{"compound": "V2Sn2S3Se5", "space_group": "#156", "system": "spin-polarized, FM", "method": "r²SCAN+D3(BJ)", "net magnetization [μ_B/atom]": 0.18}
{"compound": "orthorhombic GeTe", "method": "rev-vdW-DF2", "V/N [Å3/atom]": 27.0, "observed": "GeTe (Fm-3m): volume 26.81 Å³/atom (diffraction)"}
{"compound": "orthorhombic CaTiO3", "space_group": "Pnma", "method": "r²SCAN", "mass density [g cm⁻³]": 4.026, "mean NN distance [Å]": 2.036, "unit-cell parameter a [Å]": 5.461, "lattice parameter b [Å]": 7.640, "c [Å]": 5.376, "average distance from the Ca site to its 8 nearest neighbors [Å]": 2.509, "observed": "density 4.01 g/cm³ (perovskite, from specific gravity), a = 3.84 Å (perovskite, pseudocubic cell, true structure orthorhombic, on the paper's own axes)"}
{"compound": "C13H11Br2N2Sb", "space_group": "#8", "system": "(001) biaxial strain, ε = +0.8%", "method": "HSE", "electron effective mass [m0]": 3.09}
{"compound": "Cs2TlCrF6", "space_group": "#225", "method": "MACE-MPA-0 (machine-learned potential)", "Hill-averaged shear modulus G_H [GPa]": 13.35, "VRH Young's modulus [GPa]": 34.64, "single-crystal elastic constant C11 [GPa]": 60.36, "single-crystal elastic constant C12 [GPa]": 12.52, "single-crystal elastic constant C44 [GPa]": 8.84, "isotropic Poisson ratio (VRH)": 0.297}
{"compound": "rocksalt YN", "system": "+1.12% shear deformation between [001] and [110]", "method": "HSE", "mean NN distance [Å]": 2.441, "distance from yttrium to the closest atom in its first coordination shell [Å]": 2.441, "distance from yttrium to the furthest atom in its first coordination sphere [Å]": 2.441}
{"compound": "YB", "space_group": "Cmcm", "method": "HISS", "theoretical band-gap energy [eV]": 0.00}
{"compound": "BaLa2MgS5", "space_group": "#140", "system": "uniaxial strain ∥ [110]: -1%", "method": "r²SCAN", "directionally averaged hole effective mass (harmonic mean) [m0]": 0.754, "strain-induced change in total energy [meV/atom]": 0.737, "uniaxial tensile stress (negative in compression) [GPa]": -0.908}